DFT results

[r2SCAN+D3(BJ)-ATM] AuO2F6 (space group P-1), at 1 GPa: max. atomic spin moment ms = 0.339 μB
[r2SCAN+SOC] Sr2RuAlO6 (space group Fm-3m, No. 225), +1.5% biaxial strain in the (001) plane (remark: not the ground state): max. atomic spin moment ms = 1.965 μB, largest orbital moment magnitude on any atom = 0.026 μB
[r2SCANh] MoTlOCl4 (space group C2, No. 5): max. atomic spin moment ms = 0.483 μB
[DFT-PBEsol] CrAlH6 (space group R-3, No. 148) (remark: doubtful): max. atomic spin moment ms = 2.266 μB
[hybrid DFT (HSE06)] CoCd3O4 (space group Pmmm, No. 47): max. atomic spin moment ms = 2.710 μB
[r2SCAN+SOC] YFe2GeSi (space group I4mm) (remark: doubtful: the cells may be in different spin or electronic states, so their differences needn't come from the stated change): max. atomic spin moment ms = 0.899 μB, largest orbital moment magnitude on any atom = 0.015 μB
[DFT-PBEsol] BaSrCo3O5 (space group Amm2) (remark: doubtful): max. atomic spin moment ms = 1.343 μB
[DFT (LDA)] defect chalcopyrite manganese gallium selenide: max. atomic spin moment ms = 4.546 μB [observed: ordered moment 4.8 μB (for Mn, neutron powder diffraction at 4.2 and 3 K)]
[WC] CsFeF6 (space group R-3m, No. 166): max. atomic spin moment ms = 2.348 μB
[HISS] GdFClI (space group R3m, No. 160): max. atomic spin moment ms = 6.962 μB
[DFT-PBEsol] CrCdInF6 (space group P312, No. 149), on the lattice of MoCdInF6 (remark: doubtful: two programs disagree under PBEsol): max. atomic spin moment ms = 2.522 μB
[TASK] manganese(II) oxide (space group P63mc, No. 186), on the lattice of CdO: max. atomic spin moment ms = 4.639 μB [observed: unstrained MnO (phase not stated): ordered moment 4.58 μB (for Mn, type-II antiferromagnetic phase)]
[r2SCAN+rVV10] CrSbF6 (space group R-3): max. atomic spin moment ms = 2.568 μB
[DFT-PBEsol] plutonium trichloride (space group P63/m, No. 176), +1.5% biaxial strain in the (0001) plane: max. atomic spin moment ms = 4.737 μB, strain energy = 1.726 meV per atom, mean biaxial stress (tension positive) = 0.696 GPa
[sX-LDA] MnFeSe2 (space group P-4m2): max. atomic spin moment ms = 4.469 μB
[hybrid DFT (HSE06)] MgMn2HgTe4 (space group Pm, No. 6) (remark: not the ground state): max. atomic spin moment ms = 4.663 μB